Computed values

According to rVV10, ZrTeSe$_{2}$S$_{2}$ in P$\bar{1}$ has an orientationally averaged effective hole mass (harmonic average) of 0.171 m0, a G$_{VRH}$ of 21.01 GPa, a VRH-averaged elastic modulus E of 52.31 GPa and a VRH Poisson's ratio of 0.245.
At the HSE06 level, ordered AgIn$_{0.5}$Ga$_{0.5}$ in P4/mmm (cell parameters taken from Mg$_{2}$InGa) (remark: doubtful) shows a mean magnitude of the group velocity on the Fermi surface of 11.27 10⁵ m/s.
According to B1WC, MoBr$_{6}$ in R$\bar{3}$ (under 8 GPa) (remark: doubtful) has a calculated direct band gap of 0.362 eV.
At the r2SCAN+D3(BJ)-ATM level, LuCsO$_{2}$ in P6$_{3}$/mmc shows an ε(0) of 16.
According to GGA-PBEsol, Sb$_{3}$AlPAs$_{3}$ in R3m has a ΔE$_{f}$ of 0.1 eV/atom.
According to GGA-PBEsol, CuRhIrTi in Pmmm has a VRH Poisson's ratio of 0.308, a longitudinal wave velocity of the polycrystalline aggregate of 5.564 km/s, a polycrystalline transverse sound velocity of 2.929 km/s and a Debye temperature from elastic wave velocities of 411.0 K.
According to PET-MAD-S 1.6 (machine-learned potential), HfHgF$_{6}$ in Fm$\bar{3}$m has an incompressibility of 72 GPa.
At the HSE06+D3(BJ) level, SnTiSe$_{4}$ in P$\bar{3}$m1 shows a ΔE$_{f}$ of -0.8 eV/atom.
At the r²SCAN level, NiPt$_{2}$Ta in I4/mmm shows a ΔE$_{f}$ of -0.7 eV/atom.
According to GGA-PBEsol, Cd$_{3}$Hg$_{3}$SeTe$_{5}$ in P3m1 has an elastic constant C$_{44}$ of 11.22 GPa, a VRH Poisson's ratio of 0.358, a longitudinal wave velocity of the polycrystalline aggregate of 2.955 km/s, a polycrystalline transverse sound velocity of 1.388 km/s and a Debye temperature from elastic wave velocities of 144.4 K.
According to r2SCAN+SOC, NbSr$_{2}$O$_{4}$ in I4/mmm (uniaxial strain ε = -1% along [110]) has an electronic DOS in a window of about ±0.2 eV centered on the Fermi energy of 0.413 states/eV per atom, a strain energy of 0.599 meV/atom and an applied uniaxial stress (σ > 0 for tension) of -1.383 GPa.
At the GGA-PBEsol level, AlMoTi$_{2}$N$_{2}$ in Imm2 (under 4 GPa) shows a mean atomic volume of 12 Å³ per atom.
According to HSE12, Rh$_{2}$Ta in Cmmm has a calculated E$_{gap}$ of 0.0 eV.
According to GGA-PBEsol, ordered Sn$_{0.5}$Ge$_{0.125}$Si$_{0.375}$ in R3m has a lowest optical phonon frequency at Γ (imaginary shown as negative) of 26.94 cm^-1.
According to HSE06, Na$_{6}$OTe$_{2}$ in P$\bar{3}$m1 has a calculated E$_{gap}$ of 2.3 eV.
At the TM level, ordered Cs$_{0.5}$K$_{0.5}$CdAs$_{0.25}$P$_{0.75}$ in Cm (remark: doubtful: it includes the strain energy of another functional's geometry) shows a mixing enthalpy with respect to P$\bar{3}$m1 CsKCd$_{2}$P$_{2}$ and P$\bar{3}$m1 CsKCd$_{2}$As$_{2}$ of 1.943 meV/atom.
At the SevenNet-0 (machine-learned potential) level, W$_{2}$NiCoP$_{4}$ in P$\bar{3}$m1 shows a lowest optical phonon frequency at Γ (imaginary shown as negative) of 65.13 cm^-1.
According to GGA-PBEsol, AlBAsSb in Pmm2 (+0.5% (001) biaxial strain) (remark: without LO-TO splitting) has a top zone-centre optical mode of 553 cm^-1.
At the GGA-PBEsol level, Ti3Zn2Cd in Cmmm shows a net magnetization of 0.2 μB per atom.
According to r²SCAN, M'-TaLuO$_{4}$ (-2.4% (100) biaxial strain) has a lattice constant a of 5.124 Å, a lattice constant b of 5.296 Å, a lattice constant c of 5.107 Å, a density of 10.11 g cm⁻³, an average nearest-neighbour interatomic distance of 1.958 Å and a minimum first-shell distance around Ta of 1.867 Å. In the lab, TaLuO4 (M'-type fergusonite, P2/a, P2/c) shows a = 5.237, b = 5.424, c = 5.058 Å (ceramic, P2/a setting, powder XRD, on the paper's own axes). In the lab, unstrained TaLuO4 (phase not stated) shows a density of 9.75 g/cm³.
According to r²SCAN, fluorite-type CoSi$_{2}$ (uniaxial strain ε = -3% along [111]) has a mean atomic volume of 12 Å³ per atom. Experiment gives unstrained CoSi2 (Fm-3m) a volume of 12.87 Å³/atom (diffraction).
At the evGW@r2SCAN level, AlSc$_{2}$N$_{3}$ in C2/m shows a calculated direct band gap of 2.756 eV.
At the SOGGA11 level, AlCuNi$_{2}$ in P4/mmm shows a mean atomic volume of 12 Å³ per atom.
At the HSE06+D3(BJ) level, C$_{6}$N$_{6}$O$_{3}$ in P6$_{3}$/m (under 4 GPa) shows a mean atomic volume of 11 Å³ per atom.